DFT results

Q: What does r2SCAN+SOC give for Nb2Al in I4/mmm?
A: The computed band gap is 0.0 eV.
When Nb2Al (P42/mnm) is measured, the band gap is 0 eV (a metal, no gap).

Task: estimate the PET-MAD-S 1.6 (machine-learned potential) result for HfTaCu in I4mm, tetragonal (remark: without LO-TO splitting).
Answer: top zone-centre optical mode 181 cm-1

Task: estimate the DFT-PBEsol result for GaAl3N3P in Amm2, orthorhombic (-0.5% uniaxial strain along [010]).
Answer: mean atomic volume 13 Å³ per atom

Task: estimate the r2SCAN+D3(BJ) result for Au2AgAl in P4/mmm, tetragonal.
Answer: DOS near EF (about ±0.2 eV) 0.245 states/eV per atom and mean Fermi velocity ⟨vF⟩ 11.34 10⁵ m/s

Task: estimate the DFT-r2SCAN result for LaInGe in C2/m, monoclinic.
Answer: DOS near EF (about ±0.2 eV) 0.441 states/eV per atom, direction-averaged ωp 2.479 eV and directionally averaged resistivity–mean free path product 41.51 10⁻¹⁶ Ω m²

Q: What does HSE06+BSE give for γ-tellurium dioxide in P212121, orthorhombic (+3% shear strain between [010] and [001])?
A: The RI at 589 nm (incl. excitons) is 2.415.
Experimentally, unstrained TeO2 (phase not stated) has a refractive index of 2.26 (single crystal, at 630 nm, anomalous Bragg diffraction geometry).

Task: estimate the DFT-PBEsol result for LaTi2Ni in P4/mmm, tetragonal.
Answer: DOS near EF (about ±0.2 eV) 1.274 states/eV per atom, G_Hill 36.71 GPa, polycrystalline Young's modulus (Hill) 95.91 GPa, second-order elastic constant C11 134.3 GPa, second-order elastic constant C12 75.88 GPa and second-order elastic constant C13 51.30 GPa

Q: What does PET-OMAD-S (machine-learned potential) give for Ca5Mg3Si4 in P-43m, cubic?
A: The B0 is 41 GPa.

Task: estimate the DFT-HSE06 result for YHOSe in P21/m, monoclinic.
Answer: lowest q = 0 optical phonon frequency ν_opt (minus sign if imaginary) 94.91 cm-1

Q: What does DFT (LDA) give for V4GaC2As in P-6m2, hexagonal (remark: doubtful: it includes the strain energy of another functional's geometry)?
A: The formation energy is -0.6 eV per atom.

Q: What does DFT-HSE06 give for ordered Mg0.25Zn0.75S in P3m1, trigonal (on the lattice of MgCd3S4)?
A: The lowest q = 0 optical phonon frequency ν_opt (minus sign if imaginary) is 55.94 cm-1.

Q: What does HISS+SOC give for TaNbC in Fmmm, orthorhombic?
A: The mean atomic volume is 13 Å³ per atom.

Task: estimate the DFT (LDA) result for Cs2SrPbCl6 in Fm-3m, cubic.
Answer: computed lowest direct bandgap 3.954 eV

Task: estimate the DFT (LDA) result for YPSe4 in P-1, triclinic.
Answer: lowest q = 0 optical phonon frequency ν_opt (minus sign if imaginary) 50.94 cm-1

Task: estimate the DFT-r2SCAN result for V2MnIr2Ru in I4mm, tetragonal (remark: doubtful: it relaxed to a cell whose proportions differ from the given one's by over 8%).
Answer: computed band gap 0.0 eV

Task: estimate the DFT-r2SCAN result for CoAl5 in Pmmm.
Answer: mass density 3.763 g/cm3, mean nearest-neighbour (NN) spacing 2.606 Å, a 2.775 Å, cell parameter along the b axis 3.712 Å, unit cell dimension c 8.305 Å and average of the 12 shortest interatomic distances from the Co site 2.655 Å

Q: What does SOGGA give for SnSi6C in Pm, monoclinic (-0.75% biaxial strain in the (100) plane)?
A: The strain energy per atom is 1.515 meV/atom and the average in-plane normal stress (+ tensile, − compressive) is -1.766 GPa.

Q: What does PBEsol+DMFT give for YFe2Ga2C in P4/mmm (+1.5% biaxial strain in the (001) plane)?
A: The largest screened d-shell local moment in the paramagnetic phase is 0.564 μB, the maximum instantaneous local moment of a d shell is 1.828 μB and the quasiparticle mass enhancement factor m*/mb is 1.548.

Task: estimate the DFT-PBEsol result for MgHfIrAl in F-43m.
Answer: harmonic mean of the directional hole effective masses 0.624 m₀, G_Hill 68.60 GPa, polycrystalline Young's modulus (Hill) 179.7 GPa, second-order elastic constant C11 200.2 GPa and second-order elastic constant C12 135.8 GPa

Q: What does MACE-MPA-0 (machine-learned potential) give for MgCd2ZnS2O2 in Pm, monoclinic?
A: The transverse elastic wave velocity in the polycrystal is 2.218 km/s and the θD^el is 280.4 K.

Q: What does DFT-r2SCAN give for KMg4Sb3 in R-3m?
A: The a is 4.729 Å, the unit cell dimension c is 37.77 Å, the mass density is 3.415 g/cm3 and the mean nearest-neighbour (NN) spacing is 2.899 Å.

Task: estimate the DFT-r2SCAN result for Au2InSn in I-4m2, tetragonal.
Answer: DOS near EF (about ±0.2 eV) 0.346 states/eV per atom, mean Fermi velocity ⟨vF⟩ 10.51 10⁵ m/s, direction-averaged ωp 7.514 eV, intraband plasma frequency ωp (E ∥ ab) 7.549 eV, unscreened plasma frequency along c 7.444 eV and directionally averaged resistivity–mean free path product 10.66 10⁻¹⁶ Ω m²

Q: What does HISS give for LaAuIn2Si in Imm2, orthorhombic?
A: The DOS near EF (about ±0.2 eV) is 0.228 states/eV per atom.

Q: What does DFT-PBEsol give for Bi4Se3O4 in Amm2?
A: The formation energy is -0.9 eV per atom.